Compound & Space group & Case & observed & Theory & Remark & Ionization potential (IP) [eV] \\
\hline
Bi3SbSe2Te4 & - & neutral tellurium vacancy (next to 1 Bi and 2 Sb) in a sheet, periodic cell with 20 atoms & - & GGA-PBEsol & doubtful & 5.19 \\
half-Heusler LuAuSn(110) slab & - & thickness t = 4.7 Å & - & GGA-PBE & - & 3.83 \\
alpha-CsCl & Pm-3m & (110) surface, 14.4 Å film & CsCl (Pm-3m): ionisation energy 7.71 eV (photoelectric threshold) & GGA-PBEsol & - & 5.46 \\
trigonal Hg2SeTe(11-20) slab & P3m1, No. 156 & thickness t = 9.1 Å & - & revPBE & - & 5.25 \\
orthorhombic SnHfS3(010) slab & Pnma, No. 62 & thickness t = 3.7 Å & - & LDA & - & 6.37 \\
trigonal GaBP2(11-20) slab & P3m1, No. 156 & thickness t = 7.0 Å & - & GGA-PBEsol & - & 5.18 \\
Si (elemental silicon) & - & (111) face, d_slab = 12.6 Å, hydrogen termination & - & HSE & - & 5.15 \\
In3Al3SbP2As3 & P31m & (10-10) surface, 6.2 Å film & - & GGA-PBEsol & - & 5.30 \\
wurtzite BeO & P63mc & (10-10) surface, 7.0 Å film & - & LDA & - & 7.13 \\
tetragonal LaOCl & P4/nmm & (100) surface, 6.2 Å film & - & PBE+D3(BJ) & - & 5.45 \\
lonsdaleite (carbon) & - & (10-10) face, d_slab = 6.5 Å, hydrogen termination & - & HSEsol & - & 3.90 \\
GaAlP2 & - & (11-20)-oriented film, ~8 Å slab cut parallel to the {110} planes of the cubic parent structure & - & GGA-PBE & - & 5.57 \\
ZnSnBr6 & - & substitutional aluminum on the tin site in a sheet, sublattice concentration 1/4 & - & HSEsol & - & 7.96 \\
trigonal CO2 (carbon dioxide) & P3221, No. 154 & (0001) face, thickness t = 7.7 Å & - & HSE06@PBE & - & 10.64 \\
cuprite red copper oxide(111) slab & - & thickness t = 9.9 Å & ionisation energy 5.54 eV (cuprite, simple cubic, (111) face, 300 K, photoemission with 6 eV laser light) & GGA-PBE & - & 4.83 \\
KO3Cl & - & (010)-oriented film, ≈8 Å thick, O → S substitution at the outermost O sites & - & HSE06@PBE & - & 6.98 \\
rhombohedral Ga2Al3As5(11-20) slab & R3m, No. 160 & thickness t = 8.1 Å & - & rSCAN & - & 5.52 \\
cadmium germanium diphosphide chalcopyrite(110) slab & - & thickness t = 6.1 Å & - & GGA-PBE & - & 5.42 \\
rhombohedral chromic chloride & R-3, No. 148 & 2D sheet, number of layers: 1 & - & LDA & - & 6.68 \\
Al3NPAs & P3m1 & (11-20) surface, 7.3 Å film & - & PBE+D2 & - & 5.27 \\
zinc-blende ZnS & F-43m & (110) surface, 9.5 Å film & ionisation energy 7.5 eV ((110) face, photoemission) & PBE+D3(BJ) & - & 6.05 \\
TlGaSSe & - & neutral selenium vacancy in a sheet, periodic cell with 36 atoms & - & GGA-PBE & doubtful & 5.55 \\
rhombohedral moly disulfide & - & 2D sheet, layer count 3 & MoS2 (2H monolayer, P63/mmc): ionisation energy 6.02 eV (monolayer, UPS) & GGA-PBE & doubtful & 5.18 \\
monoclinic Bi2Sb4Te9 & C2/m, No. 12 & 2D sheet, number of layers: 1 & - & PBEsol+D3 & - & 4.91 \\
trigonal MgZnSSe(11-20) slab & P3m1, No. 156 & thickness t = 10.1 Å & - & r²SCAN & - & 6.28 \\
LiBiSeTe & Pmn21 & (100) surface, 8.9 Å film & - & optB88-vdW & - & 5.02 \\
ZnSe (zinc monoselenide) & - & (110) face, thickness t = 6.0 Å & ionisation energy 6.82 eV ((110) face, photothreshold) & PBE+D4 & - & 5.62 \\
karrooite (magnesium dititanate) & Cmcm, No. 63 & (001) face, thickness t = 15.2 Å & - & GGA-PBE & - & 6.11 \\
MgCl2 & Pmma & sheet, 1 layer & - & rev-vdW-DF2 & - & 7.70 \\
orthorhombic BaZnOS (barium zinc oxysulfide) & Cmcm, No. 63 & (100) face, thickness t = 5.9 Å & - & GGA-PBEsol & - & 4.63 \\
monoclinic SiO2 (silicon(IV) oxide) & P21, No. 4 & (100) face, thickness t = 13.1 Å & SiO2 (amorphous): ionisation energy 9.4 eV & HSE06@PBE & - & 7.80 \\
orthorhombic AsN (arsenic mononitride) & Cmc21, No. 36 & 2D sheet, number of layers: 1 & - & RPBE & - & 5.00 \\